PET-OMAD-S (machine-learned potential) run on TlInB2O6 in R-3, -1% biaxial strain in the (11-20) plane finished: elastic strain energy = 1.496 meV per atom, mean in-plane stress (negative in compression) = -2.181 GPa
RS-DDH+SOC run on C4H6O2Se2 in P-1 finished: calculated band gap = 3.77 eV
r2SCAN run on NiAg2In3 in P3m1 finished: volume per atom = 19.7 A^3/atom
r2SCAN run on PdTe2 in P-3m1, +3% biaxial strain in the (10-10) plane finished: volume per atom = 26.1 A^3/atom; vs experimental value: unstrained PdTe2 (P-3m1): volume = 23.90 Å³/atom (113 K, diffraction)
MACE-MPA-0 (machine-learned potential) run on L10 AuCu in P4/mmm, -4.5% biaxial strain in the (100) plane finished: volume per atom = 15.0 A^3/atom; vs experimental value: unstrained AuCu (P4/mmm): volume = 14.39 Å³/atom (diffraction)
PBEsol run on Pb6CdS7 in I4/mmm, +1% biaxial strain in the (001) plane, other dimensions held finished: elastic strain energy = 2.135 meV per atom, mean in-plane stress (negative in compression) = 1.442 GPa
PBEsol run on BaIrGeO6 in P312, +2% biaxial strain in the (0001) plane, other dimensions held finished: mean density of states in a window of roughly ±0.2 eV centred on EF = 0.618 states/eV per atom, near-EF spin polarization = 32.88 %, maximum spin magnetic moment on a single atom = 0.956 μ_B
HSE06 run on PtGe2O4 in P21/c finished: calculated band gap = 1.51 eV